Simulation summary

When hexagonal Cu2S6TeV3 (space group P-62m) is calculated with DFT-PBEsol, the ΔE_f is -0.78 eV atom⁻¹.
When YScInN3 (space group I4mm) is calculated with DFT (LDA), the atomic volume is 12.5 Å3/atom.
We ran SevenNet-0+D3(BJ) (machine-learned potential) on monoclinic In3SSeTe (space group Cm) (at a pressure of 1.5 GPa) and found that its atomic volume is 28.8 Å3/atom.
We ran PBE0@PBE on a two-dimensional structure of ordered CdS0.5Se0.5 (remark: doubtful) and found that its ionization energy is 5.77 eV.
Experimentally, unstrained Si3N4 (P31c) has a volume of 10.49 Å³/atom (diffraction). We ran GFN1-xTB (tight binding) on α-Si3N4 (space group P31c) (-1% biaxial strain in the (0001) plane) and found that its atomic volume is 11.3 Å3/atom.
When tetragonal NbO4V (space group I-4m2) (AFM, alternating (110) planes) is calculated with HSEsol, the calculated E_gap is 0.44 eV.
When a two-dimensional structure of BN is calculated with HSE06@PBE, the calculated E_gap is 5.65 eV.
We ran HSEsol on SiSn (space group P3m1) and found that its calculated E_g (direct) is 0.934 eV.
When Na2WO4 (space group Fd-3m) (+1.6% biaxial strain in the (001) plane) is calculated with DFT (LDA), the effective mass of electrons is 0.55 m_e.
We ran PET-OMat-S (machine-learned potential) on monoclinic GePtRuSi (space group P21) (remark: without LO-TO splitting) and found that its ω_max(Γ) is 325 1/cm.
We ran PET-OMat-S+D3(BJ) (machine-learned potential) on KLaSn2O6 (space group P4/mmm) (+1% biaxial strain in the (110) plane) and found that its atomic volume is 13.8 Å3/atom.
We ran DFT-PBE on orthorhombic Ir2O8RuTi (space group Pmmm) (biaxially strained by +2% in the (001) plane, cell otherwise fixed) and found that its electronic density of states near the Fermi level (within about 0.4 eV) is 0.547 states/eV per atom, its energy relative to the unstrained structure is 17.21 meV atom⁻¹ and its average in-plane normal stress (+ tensile, − compressive) is 12.14 GPa.
We ran PBE+D3(BJ) on WNbS3Te (space group P-6m2) (-2.4% uniaxial strain along [11-20]) and found that its strain averaged over the two transverse directions is 0.566 %.
We ran DFT-PBEsol on orthorhombic Mo2NbW (space group Imm2) (with the lattice vectors of TiNbMo2) and found that its electronic density of states near the Fermi level (within about 0.2 eV) is 0.466 states/eV per atom, its mean magnitude of the group velocity on the Fermi surface is 7.564 10⁵ m/s, its direction-averaged Drude plasma frequency is 7.478 eV and its direction-averaged ρλ is 7.947 10⁻¹⁶ Ω m².
We ran DFT-PBE on trigonal Au3RbSe2 (space group P-3m1) (uniaxially strained by -0.75% along [0001]) and found that its strain averaged over the two transverse directions is 0.234 %.
When a two-dimensional structure of GaNaSSe is calculated with PBE+SOC (remark: doubtful), the workfunction is 7.33 eV.